{"compound": "Ca2SnO4", "space_group": "Pbam", "system": "+1.5% biaxial strain in the (010) plane", "method": "LAK", "computed electronic band gap [eV]": 3.38, "experiment": "unstrained Ca2SnO4 (Pbam): band gap = 5.05 eV"}
{"compound": "Ba2IrAu", "space_group": "R3m, no. 160", "system": "under biaxial strain of -2.4% in the (0001) plane", "method": "r2SCAN", "computed electronic band gap [eV]": 0.00}
{"compound": "ordered In0.5Ga0.5P0.5As0.25Sb0.25", "space_group": "C2, no. 5", "method": "sX-LDA", "computed electronic band gap [eV]": 0.53}
{"compound": "C14H4S12", "space_group": "P21, no. 4", "method": "HSE06+D3", "computed electronic band gap [eV]": 2.19}
{"compound": "Ti2PtSiGe", "space_group": "I4/m, no. 87", "method": "optB88-vdW", "computed electronic band gap [eV]": 0.00}
{"compound": "C14H8S2", "space_group": "P21/c, no. 14", "system": "fixed C14H8Se2 cell", "method": "HLE17", "computed electronic band gap [eV]": 2.89, "experiment": "unstrained C14H8S2 (P21/c): optical gap = 3.25 eV (powder, absorption edge in diffuse reflectance)"}
{"compound": "ordered PbCd0.5Zn0.5OS", "space_group": "P3m1, no. 156", "method": "TASK", "computed electronic band gap [eV]": 3.18}
{"compound": "TaGe2", "space_group": "I4/mmm, no. 139", "method": "HSE06", "computed electronic band gap [eV]": 0.00, "experiment": "TaGe2 (C40, P6222): band gap = 0 eV (a metal, no gap)"}
{"compound": "Mg2AgGaTe3Se", "space_group": "Cc, no. 9", "method": "HSE06", "computed electronic band gap [eV]": 1.20}
{"compound": "Mg2Ni3Si Laves phase", "system": "-3% strain along [0001], no Poisson relaxation", "method": "r2SCAN", "computed electronic band gap [eV]": 0.00}
{"compound": "ZnS", "space_group": "P3m1, no. 156", "method": "SG4", "computed electronic band gap [eV]": 1.98, "experiment": "ZnS (phase not stated): band gap = 3.6 eV (300 K)"}
{"compound": "ordered RbCuS0.5Te0.5", "space_group": "Amm2, no. 38", "system": "uniaxial [010] strain of +1.5%", "method": "DD-RSH-CAM", "computed electronic band gap [eV]": 3.46}
{"compound": "ZrCu4Cd", "space_group": "F-43m", "system": "on the lattice of ZrCu4Zn", "method": "HSE06", "computed electronic band gap [eV]": 0.00}
{"compound": "C5H6N4S", "space_group": "P21", "method": "RS-DDH", "computed electronic band gap [eV]": 3.09}
{"compound": "NaLi2Ba3SbBi2", "space_group": "Ima2", "method": "HSE06", "computed electronic band gap [eV]": 1.17}
{"compound": "CuMo8", "space_group": "I4/mmm, no. 139", "system": "uniaxial [110] strain of +1%", "method": "HSE06", "computed electronic band gap [eV]": 0.00}